Calculations on α-CsSnI3 (Pm-3m) (+1.6% uniaxial strain along [001]) with DFT-PBE yield a mean atomic volume of 51.3 A^3/atom. In the lab, unstrained CsSnI3 (Pnma) shows a volume of 43.59 Å³/atom (300 K, diffraction).
With DFT-PBE, we obtain for cubic perovskite CsPbBr3 (biaxial ε∥ = -1%, (111) plane) a theoretical bandgap of 1.68 eV.
Calculations on NaMgSb (P4/nmm) (-2.4% biaxial strain in the (001) plane) with DFT-PBE yield a lowest zone-center optical phonon frequency (negative if imaginary) of 73.24 cm⁻¹.
Calculations on hexagonal Mo3VS8 (P-6m2, no. 187) (biaxial ε∥ = -1.5%, (0001) plane) with PBE+D3(BJ) yield a mean atomic volume of 16.6 A^3/atom.
Calculations on orthorhombic Li2AuP (Cmcm, no. 63) with PBE+D3(BJ) yield a formation energy per atom of -0.62 eV atom⁻¹.
With DFT-PBE, we obtain for tetragonal TaNbC2 (P4/mmm, no. 123) a D_calc of 11.03 g/cc and a mean nearest-neighbor separation of 2.238 angstrom.
Calculations on tetragonal RbLaTi2S6 (P4/mmm, no. 123) with SevenNet-l3i5 (machine-learned potential) (remark: without LO-TO splitting) yield a highest optical phonon frequency at Γ of 419 cm⁻¹.
With DFT-PBEsol, we obtain for triclinic TiGeSi2N4O2 (P1, no. 1) a cell length a of 5.080 angstrom, a length of lattice vector b of 5.428 angstrom, a lattice constant c of 5.433 angstrom, a D_calc of 3.309 g/cc, a mean nearest-neighbor separation of 1.717 angstrom and a shortest center-to-vertex distance in the O coordination polyhedron of 1.643 angstrom.
With DFT-r2SCAN, we obtain for CSi7 (Amm2) (+1.2% biaxial strain in the (100) plane) a density of states within about 0.2 eV of the Fermi energy of 0.053 states/eV per atom, a strain-induced change in total energy of 3.922 meV/atom and a mean in-plane stress σ∥ (positive = tensile) of 2.985 GPa.
With r2SCAN+rVV10, we obtain for orthorhombic SnGeO4 (Cmmm, no. 65) a lowest zone-center optical phonon frequency (negative if imaginary) of 125.0 cm⁻¹.
With r2SCAN+rVV10, we obtain for tetragonal HfVN2 (P4/mmm, no. 123) (moments aligned ferromagnetically) a density of states within about 0.4 eV of the Fermi energy of 0.401 states/eV per atom and a spin polarization P close to the Fermi level of 46.88 %.
With MACE-MPA-0 (machine-learned potential), we obtain for Fe2CoNi2 (I4mm) a mean atomic volume of 11.4 A^3/atom.
With PET-OMat-S+D3(BJ) (machine-learned potential), we obtain for tetragonal K2SrH2Br2 (P4/mmm, no. 123) (under 2 GPa) a mean atomic volume of 27.7 A^3/atom.
Calculations on rhombohedral LaAlO3 (R-3c, no. 167) (biaxially strained by +1.6% in the (0001) plane, cell otherwise fixed) with DFT-PBE (remark: doubtful) yield a directional harmonic mean hole mass ⟨1/mh*⟩⁻¹ of 1.095 m_e.
Calculations on SbTaS2Se2 (P-6m2) (+1% uniaxial strain along [11-20]) with PBE+D3(BJ) yield a density of states within about 0.2 eV of the Fermi energy of 0.610 states/eV per atom, a strain-induced change in total energy of 0.780 meV/atom and a uniaxial stress σ (positive in tension) of 1.115 GPa.
Calculations on Ru2Co2PtAl5 (P4mm) (+1.2% uniaxial strain along [001]) with DFT-PBE yield a mean atomic volume of 13.1 A^3/atom.
With PBE0, we obtain for γ-CuI (biaxial ε∥ = -1.5%, (111) plane) a theoretical bandgap of 2.92 eV. In the lab, unstrained CuI (sphalerite, F-43m) shows a band gap of 2.95 eV (298 K, direct).
With DFT-PBE, we obtain for orthorhombic tridymite (SiO2) (C2221, no. 20) a mean atomic volume of 15.7 A^3/atom. In the lab, it shows a volume of 15.08 Å³/atom (diffraction).
Calculations on hexagonal TiTaN2 (P-6m2, no. 187) (under 2 GPa) with DFT-PBEsol yield a cell length a of 2.931 angstrom, a lattice constant c of 5.301 angstrom, a D_calc of 10.81 g/cc, a mean nearest-neighbor separation of 2.143 angstrom and an average of the 6 shortest interatomic distances from the Ti site of 2.137 angstrom.
Calculations on hexagonal BN (biaxial ε∥ = +2%, (0001) plane) with rev-vdW-DF2 yield an εzz (z normal to the (0001) plane) of 0.326 %.
Calculations on tetragonal TiPd2Cd (P4/mmm, no. 123) with MACE-MPA-0 (machine-learned potential) yield a formation energy per atom of -0.52 eV atom⁻¹.
With DFT-PBEsol, we obtain for γ-TiCu (-2% axial strain in the [001] direction) a density of states within about 0.2 eV of the Fermi energy of 0.603 states/eV per atom and an average Fermi velocity of 3.624 10⁵ m/s.
With PET-OMat-S (machine-learned potential), we obtain for cubic NdGa3 (Pm-3m, no. 221) (biaxial ε∥ = -0.8%, (001) plane) a strain-induced change in total energy of 0.580 meV/atom and a mean in-plane stress σ∥ (positive = tensile) of -0.480 GPa.
Calculations on Bi2InGaO6 (P-6m2) (at 4.5 GPa) with DFT-PBEsol yield a directional harmonic mean hole mass ⟨1/mh*⟩⁻¹ of 1.287 m_e.